DFT results

1. SrCd2As2 (space group P-3m1): a fit to the RPA's screening (on r2SCAN's bands) inverse screening radius 1.21 Å⁻¹
2. YPt2 (space group Cmcm): DFT (r2SCAN) volume per atom 19 Å^3/atom; vs experimental value: YPt2 (Fd-3m): volume 18.34 Å³/atom (diffraction)
3. Mo2N (molybdenum nitride) (space group Pa-3, No. 205): the learned potential PET-MAD, at its own relaxed structure and not DFT's mean atomic volume of the MLFF-optimized structure 11.96 Å^3/atom, MLIP formation energy (MLIP-relaxed structures) -0.037 eV per atom, energy relative to competing phases from a machine-learning potential at its own optimized geometries 361 meV/atom; vs experimental value: Mo2N (I41/amd): volume 11.76 Å³/atom (diffraction); Mo2N (phase not stated): formation enthalpy -19.5 kcal/mol (298 K)
4. intermetallic Li7Ba2Au (space group R3m, No. 160): DFT (r2SCAN) mass density 2.98 g/cc, energy relative to competing phases 31 meV/atom, cohesion energy 1.99 eV per atom, density of states at the Fermi level 0.61 per eV per atom
5. LaYSi2 (lanthanum yttrium silicide) (space group Cmcm, No. 63): DFT (r2SCAN) magnetization M 0.0 Bohr magnetons per atom
6. intermetallic Ti2W3Ni (space group P4/mmm, No. 123): DFT (r2SCAN) energy relative to competing phases 44 meV/atom, density of states at the Fermi level 0.62 per eV per atom
7. TiNi2Si2 (titanium nickel silicide) (space group I4/mmm, No. 139): DFT (r2SCAN) (remark: the magnetic order is undecided) magnetization M 0.1 Bohr magnetons per atom
8. Li2CdGeO4 (space group Pmn21, No. 31): DFT (r2SCAN) mean LO-phonon energy E_LO 67 meV